Computed values

| compound | symmetry | case | theory | remark | result | experimental value |
|---|---|---|---|---|---|---|
| ordered Ge₁.₅Si₁.₅N₄ | P-6 | Ga substitutional on Si (GaSi), 1/6 substitution | PET-OMat-S (machine-learned potential) | - | substitution energy 2.98 eV | - |
| InGaN2 | P3m1 | (11-20) surface, 6.7 Å film | PBE+D3(BJ) | - | electron affinity 4.53 eV | - |
| Zr₂CS MAX phase | - | Cl substitutional on S (ClS), 1/8 substitution | DFT (PBEsol) | - | substitution energy 1.20 eV | - |
| BiSbSeTe₂ | P2/m | - | PBE+D3(BJ) | - | lowest optical phonon at the zone centre (negative if imaginary) 45.74 cm⁻¹ | - |
| Ruddlesden-Popper Ba2PbO4 | I4/mmm | (001) surface, 20.1 Å film | DFT (PBE) | - | ionization potential 3.98 eV | - |
| CuPt-type In₀.₅Al₀.₅P | - | Pb substitutional on In (PbIn), 1/7 substitution | r2SCAN meta-GGA | doubtful: it includes the strain energy of another functional's geometry | substitution energy 1.91 eV | - |
| rosiaite-type PbSb₂O₆(11-20) | - | 8.1 Å thin film | r2SCAN meta-GGA | - | ionization potential 7.52 eV | - |
| tetragonal HfO₂ | - | - | PET-OMAD-S+D3(BJ) (machine-learned potential) | - | volume 10.7 Å³/atom | HfO2 (P21/c): volume = 11.53 Å³/atom (diffraction) |
| Cd₆S₃Te₂Se | P31m | - | Stillinger-Weber (force field) | - | transverse speed of sound in a polycrystal 2.324 km/s; elastic Debye temperature 253.0 K | - |
| manganese ruthenium germanide Mn₂RuGe | Ama2 | (100)-oriented surface, 4.1 Å thin film | PET-OMat-S (machine-learned potential) | - | surface energy 1.68 J/m2 | - |
| cobalt nickel silicide CoNiSi₂ | P2₁ | - | revPBE | - | density of states within about 0.2 eV of the Fermi level 0.406 states/eV per atom | - |
| Co-Cu compound CoCu | P-6m2 | (11-20)-oriented surface, 6.1 Å thin film | DFT (PBEsol) | - | magnetic moment 0.86 μB/atom | - |